Computed values

[r²SCAN] NbRuNiAl (space group P4mm): volume = 14 Å3/atom
[PET-OMat-S (machine-learned potential)] ZrTaW2Ge2 (space group P4mm), using the ZrTaV2Ge2 cell parameters: lowest optical phonon frequency at Γ (imaginary shown as negative) = 91.43 cm^-1
[GGA-PBEsol] Nb3Mo (space group Fm-3m): bulk modulus B0 = 206 GPa; vs expt.: Nb0.75Mo0.25 (alloy, Im-3m): bulk modulus = 188.8 GPa (298 K, ultrasonic pulse superposition)
[LDA] Co2NbSi2 (space group I4/mmm): volume = 12 Å3/atom
[GGA-PBEsol] Bi2O2Se (space group I4/mmm), +1.2% shear strain between [100] and [001]: lowest optical phonon frequency at Γ (imaginary shown as negative) = 54.36 cm^-1, lattice thermal conductivity (κxx + κyy + κzz)/3 at room temperature = 2.682 W m-1 K-1, lattice contribution to the thermal conductivity normal to the c axis at room temperature = 3.235 W m-1 K-1, c-axis phonon thermal conductivity κph at room temperature = 1.574 W m-1 K-1, isotropic average of the lattice thermal conductivity tensor at room temperature in the absence of isotopic disorder = 2.700 W m-1 K-1; vs expt.: unstrained Bi2O2Se (I4/mmm): thermal conductivity = 1 W/(m K) (polycrystal, 295 K, measured total); unstrained Bi2O2Se (I4/mmm): thermal conductivity = 1.74 W/(m K) (single crystal, in the basal plane, 300 K, frequency-domain thermoreflectance), thermal conductivity = 0.92 W/(m K) (single crystal, along c, 300 K, frequency-domain thermoreflectance)
[LDA (VWN)] platinum (space group Cmcm): density of states N(E) averaged over approximately EF ± 0.2 eV = 1.775 states/eV per atom, mean Fermi speed = 3.954 10⁵ m/s
[r²SCAN] La3BiO6 (space group R-3): enthalpy of formation = -3.1 eV atom⁻¹
[HISS] Ba2CaSbBr2Cl (space group P4/mmm): calculated smallest valence-to-conduction band gap at the same k-point = 1.866 eV, orientationally averaged effective hole mass (harmonic average) = 0.328 mₑ, G_VRH = 16.14 GPa, modulus of elasticity (Hill average) = 40.32 GPa, c11 = 58.69 GPa, c12 = 6.82 GPa
[GGA-PBEsol] MgYZr2C (space group P4/mmm): product of resistivity and electron mean free path in the ab plane = 15.84 10⁻¹⁶ Ω m², out-of-plane (c-axis) ρλ product = 15.13 10⁻¹⁶ Ω m², isotropic Poisson ratio (VRH) = 0.216, longitudinal acoustic velocity (polycrystalline average) = 6.349 km/s, shear sound speed (polycrystalline) = 3.823 km/s, θD from elastic constants = 460.6 K
[HSE06] ZrCuSn (space group P-6m2): volume = 19 Å3/atom
[r²SCAN] Hf2InC (space group R3m): volume = 18 Å3/atom
[GGA-PBEsol] Cr3N (space group P6322), (0001) in-plane biaxial strain of -1.5%: density of states N(E) averaged over approximately EF ± 0.2 eV = 0.914 states/eV per atom, strain energy per atom = 6.992 meV per atom, average of the two in-plane principal stresses (tension taken as positive) = -7.971 GPa
[MS0] Ruddlesden-Popper Sr3Fe2O6, +4.5% shear, axes [001] and [110] (remark: not the ground state): density of states N(E) averaged over approximately EF ± 0.4 eV = 0.166 states/eV per atom, spin polarisation near the Fermi level = -49.49 %, highest spin magnetic moment among all atomic sites = 3.874 μ_B
[PET-OMAD-S (machine-learned potential)] TiPd7 (space group I4/mmm), (100) in-plane biaxial strain of -1.2%: strain energy per atom = 2.746 meV per atom, average of the two in-plane principal stresses (tension taken as positive) = -2.579 GPa
[r²SCAN] 15R-silicon carbide, +1.6% [11-20] uniaxial strain: strain energy per atom = 3.983 meV per atom, uniaxial normal stress (compression negative) = 7.638 GPa
[r²SCAN] MgZn2S2Te (space group Imm2): volume = 24 Å3/atom
[PET-MAD-S 1.6 (machine-learned potential)] Sr2Au (space group Cmce), using the Ba2Au cell parameters (remark: without LO-TO splitting): highest-frequency Γ mode without LO–TO splitting = 104 cm^-1
[r2SCAN0] CaSr2Sb2 (space group P-3m1): volume = 37 Å3/atom
[HLE16] SrP4 (space group P21/c): mean electronic dielectric constant ε∞ = 6.335, mean long-wavelength refractive index = 2.517
[HSE06] PbZrO3 (space group R-3c): volume = 14 Å3/atom; vs expt.: PbZrO3 (Pbam): volume = 14.25 Å³/atom (300 K, diffraction)
[r²SCAN] AlB3N3P (space group Cm): electron effective mass = 0.73 mₑ
[GGA-PBEsol] V4C3 (space group Cmmm): density of states N(E) averaged over approximately EF ± 0.2 eV = 0.581 states/eV per atom, G_VRH = 173.8 GPa, modulus of elasticity (Hill average) = 426.9 GPa, isotropic Poisson ratio (VRH) = 0.228, longitudinal acoustic velocity (polycrystalline average) = 9.159 km/s, shear sound speed (polycrystalline) = 5.438 km/s
[OFR2] magnesium polonide (space group F-43m): volume = 36 Å3/atom
[rVV10] NiC2N2SeS (space group Cm), +3% uniaxial strain along [010], other dimensions held (remark: without LO-TO splitting): highest-frequency Γ mode without LO–TO splitting = 2105 cm^-1